SnSi$_{3}$CGe$_{3}$ (Pmm2), (001) plane strained biaxially by -1.2% | r2SCAN | calculated band-gap energy 0.00 eV
Mo$_{5}$B$_{6}$ (Cmmm), (001) plane strained biaxially by -1.5% | PBEsol | calculated band-gap energy 0.00 eV
rutile SnO$_{2}$ (P4$_{2}$/mnm), (110) plane strained biaxially by -2% | HSEsol | calculated band-gap energy 3.19 eV; vs expt.: unstrained SnO2 (P42/mnm): band gap = 3.64 eV
Sn2GeSiO8 (Pm), -0.75% biaxial strain in the (001) plane | revTPSS | calculated band-gap energy 1.78 eV
Nb$_{3}$AsP$_{2}$ (C2) | HSE06 | calculated band-gap energy 0.00 eV
K$_{2}$AgSbBr$_{6}$ (Fm-3m) | HSE06@PBE | calculated band-gap energy 1.54 eV
fluorite-type MgF$_{2}$ | HSE06 | calculated band-gap energy 8.38 eV; vs expt.: MgF2 (P42/mnm): band gap = 12.2 eV
rutile GeO2 (P42/mnm), +2% uniaxial strain along [100] | GW (G0W0 from LDA) | calculated band-gap energy 3.64 eV; vs expt.: unstrained GeO2 (rutile, P42/mnm): band gap = 4.68 eV (10 K, optical absorption)
SnSi2 (I-4m2), +1.6% biaxial strain in the (110) plane | GW (G0W0 from PBE) | calculated band-gap energy 0.60 eV
HfZrCN (Cm), +0.8% [100] uniaxial strain | LDA | calculated band-gap energy 0.00 eV
Ba$_{2}$ZrTiO$_{6}$ (Pmm2) | PBE | calculated band-gap energy 2.33 eV; vs expt.: Ba2ZrTiO6 (alloy, Pm-3m): band gap = 3.3 eV (diffuse reflectance)
Pb$_{2}$ScTaO$_{6}$ (P4/mmm), at the lattice parameters of Ba$_{2}$ScTaO$_{6}$ | HSE03 | calculated band-gap energy 3.00 eV